DFT results

Ca1 Cl6 Cs2 Ge1 (Fm-3m) | r²SCAN | formation energy -2.03 eV atom⁻¹
Br1 I1 S2 V1 (P-1) | LDA | calculated E<sub>g</sub> (direct) 0.727 eV
Al1 Mn1 O3 (R-3) | r²SCAN (remark: not the ground state) | softest optical mode frequency at q = 0 (negative if unstable) -564.7 cm^-1
CoPd7 (Fm-3m) | SOGGA (remark: without LO-TO splitting) | ω<sub>max</sub>(Γ) 254 cm^-1
C1 Zr1 (P6/mmm) | HSE06 | calculated band gap E<sub>g</sub> 0.00 eV
Al1 In1 S3 (R3c) | HLE17 | direction-averaged hole mass m<sub>h</sub> (harmonic mean) 0.848 m₀
N1 Sc6 Y2 (Fm-3m) | PBEsol | density of states within about 0.2 eV of the Fermi energy 1.627 states/eV per atom | arithmetic mean of the Voigt and Reuss shear moduli 13.61 GPa | VRH Young's modulus 37.30 GPa | C<sub>11</sub> 54.02 GPa | C<sub>12</sub> 45.05 GPa | C<sub>44</sub> 27.38 GPa
BaAlGaPo4 (I222) | HISS | volume per atom 38.0 Å^3/atom
Cu10SnGe (C2/m) | SG4 | volume per atom 12.5 Å^3/atom
C2 F1 Hf3 (P-3m1), in the Hf<sub>3</sub>C<sub>2</sub>N lattice | LDA | density of states within about 0.2 eV of the Fermi energy 0.330 states/eV per atom
Ga1 Sn1 V4 (P4/mmm), in the V<sub>4</sub>GaGe lattice | HSE06 (remark: without LO-TO splitting) | ω<sub>max</sub>(Γ) 390 cm^-1
Mg1 Pb2 S2 Se2 Sn1 (P2/m) | SCAN | calculated band gap E<sub>g</sub> 0.00 eV
Ge1 Ti1 (P4/mmm) | PET-OMAD-S (machine-learned potential) (remark: doubtful: it relaxed to a cell whose proportions differ from the given one's by over 8%) | formation energy -0.04 eV atom⁻¹
H1 W1 (P6<sub>3</sub>/mmc) | PBEsol | density of states within about 0.2 eV of the Fermi energy 0.331 states/eV per atom | average Fermi velocity 4.871 10⁵ m/s
ordered Mg<sub>0.875</sub>Zn<sub>0.125</sub>O (Pmmm) | HSE06 | calculated E<sub>g</sub> (direct) 5.956 eV
Au4 Mn1 (C2/m) | HSE06 (remark: not the ground state) | formation energy -0.23 eV atom⁻¹
Pt1 Rh2 Sc3 (P4/mmm) | PBEsol | calculated band gap E<sub>g</sub> 0.00 eV
SrZrO3 (R3c) | PBEsol | formation energy -3.41 eV atom⁻¹ [measured: SrZrO3 (Pnma): formation enthalpy -1767.3 kJ/mol, or -3.6634 eV/atom (298 K)]
Fe1 O1 Pd1 Te1 (P4/nmm), P = 3 GPa | mBEEF (remark: doubtful: it relaxed to a cell whose proportions differ from the given one's by over 8%) | volume per atom 16.5 Å^3/atom
Zn4SSe2Te (Amm2) | PET-OMAD-S (machine-learned potential) | softest optical mode frequency at q = 0 (negative if unstable) 42.70 cm^-1 | average lattice thermal conductivity at room temperature 9.544 W/m·K | mean phonon thermal conductivity κ<sub>ph</sub> at room temperature, excluding phonon-isotope scattering 9.905 W/m·K
Au1 Be2 (Fd-3m) | r²SCAN | density of states within about 0.2 eV of the Fermi energy 0.123 states/eV per atom | direction-averaged Drude plasma frequency 6.199 eV | direction-averaged resistivity scaling figure of merit (ρ<sub>0λ</sub>) 14.96 10⁻¹⁶ Ω m²
C3 Ca2 Sc1 (Immm), in the Ca<sub>2</sub>ScO<sub>3</sub> lattice | LDA | density of states within about 0.2 eV of the Fermi energy 1.035 states/eV per atom
Ge2SnS2Te (Cm) | PBEsol | volume per atom 23.0 Å^3/atom
Pd1 Rh1 Ti4 (P4/mmm) | mBEEF | formation energy -0.61 eV atom⁻¹
Ag2 Pd3 Sn2 (R3m) | PBEsol | formation energy -0.36 eV atom⁻¹
Ca1 O6 Sn1 Y2 (R3), biaxially strained by +4.5% in the (10-10) plane | MACE-MPA-0 (machine-learned potential) | strain energy E<sub>s</sub> 33.10 meV per atom | half-trace of the in-plane stress tensor (compression negative) 7.949 GPa
ordered Hf<sub>0.5</sub>Zr<sub>0.5</sub>O<sub>2</sub> (Pmn2<sub>1</sub>), [100] axis strained uniaxially by +3% | PET-OMAD-S (machine-learned potential) | volume per atom 10.0 Å^3/atom
Cl1 Cs1 K2 O1 (P4/mbm) | r²SCAN | formation energy -1.55 eV atom⁻¹
BaSiF6 (R-3m) | r2SCAN+SOC | volume per atom 13.1 Å^3/atom [measured: volume 13.08 Å³/atom (diffraction)]
Cd1 Sc1 Se2 (R-3m) | HSE06 | calculated band gap E<sub>g</sub> 0.00 eV
rock-salt ZrN (Fm-3m), -3% biaxial strain in the (111) plane | TM | density of states within about 0.2 eV of the Fermi energy 0.315 states/eV per atom | average Fermi velocity 9.988 10⁵ m/s | direction-averaged Drude plasma frequency 8.646 eV | free-carrier plasma energy in the ab plane 8.712 eV | ħω_p,c 8.513 eV | direction-averaged resistivity scaling figure of merit (ρ<sub>0λ</sub>) 6.969 10⁻¹⁶ Ω m² [measured: ZrN (Fm-3m): plasma energy 7.66 eV (film, 295 K, Drude-Lorentz fit to published optical spectra), plasma energy 7.35 eV (film, 295 K, Drude-Lorentz fit to published optical spectra)]
S5 Te1 Zn6 (Cm), +2% axial strain along [010] at fixed cross-section | PET-OMat-S (machine-learned potential) | strain energy E<sub>s</sub> 2.845 meV per atom | axial stress under uniaxial loading (tensile positive) 2.083 GPa